Simulation summary

Task: estimate the DFT code (r2SCAN) result for a cubic BN crystal with 10^19.2 beryllium atoms per cubic centimeter, grown at 1400 °C and anion share 1 in a hydrogen ambient of 10^−3.5 bar and subsequently heat-treated at 575 °C (remark: hydrogen from H2 or its compound with the anion, whichever gives it the lower chemical potential).
Answer: log10 p (cm^-3) 18.57, EA − EV 0.174 eV and dopant supersaturation -0.0404 eV

Q: What does our DFT code (PBEsol) give for Cu: the Cu(111) surface with 1 Cl, 2 Cu and 1 S added, structure b65cc6?
A: The energy relative to the initial configuration is -0.77 eV.

Q: What does VASP (PBEsol) give for the W Σ3(111) grain boundary with two B atoms?
A: The grain boundary energy is -0.548 J/m2, the work of separation per unit area is 5.60 J/m2 and the embrittling energy is -0.585 eV per solute.

Q: What does r2SCAN+rVV10 give for PbCdBr3(10-14) surface (space group R-3, rhombohedral) (remark: perhaps lowered by a distortion)?
A: The specific surface energy is 0.1 J/m2.

Task: estimate the r2SCAN result for Nd2Re3Si5 (space group P4/mnc, tetragonal).
Answer: formation enthalpy -0.6 eV atom⁻¹

Task: estimate the DFT code (r2SCAN) result for gallium-doped silicon grown at 1200 °C with a dopant concentration of 10^20 cm⁻³ (remark: in holes, at the solubility limit).
Answer: log10 of the doping limit in cm⁻³ 20.51

Task: estimate the VASP (PBE) result for ⅔ F + ⅓ H on diamond (111) at +3% strain.
Answer: surface grafting energy 0.699 eV per site

Q: What does RPBE give for Ho3SnC(100) surface (space group Pm-3m, cubic)?
A: The RPBE adsorption energy of N is -2.36 eV.

Task: estimate the r2SCAN result for SrHfS3 (space group Pm-3m, cubic).
Answer: computed bandgap energy 1.0 eV

Task: estimate the r2SCAN result for Pb3ZnP5O9N5 (space group P1).
Answer: V/N 12 Å^3/atom

Task: estimate the r2SCAN+rVV10 result for K2PdP2 (space group I41/amd).
Answer: V/N 26 Å^3/atom
Experiment gives K2PdP2 (Cmcm) a volume of 26.05 Å³/atom (diffraction).

Q: What does HSE (33% exact exchange) defect energies in mass action give for GaSb:Be ([Be] = 10^18.83 cm⁻³, growth temperature 400 °C, anion share 0.7)?
A: The log10 p (cm^-3) is 18.83 and the dopant supersaturation is -0.230 eV.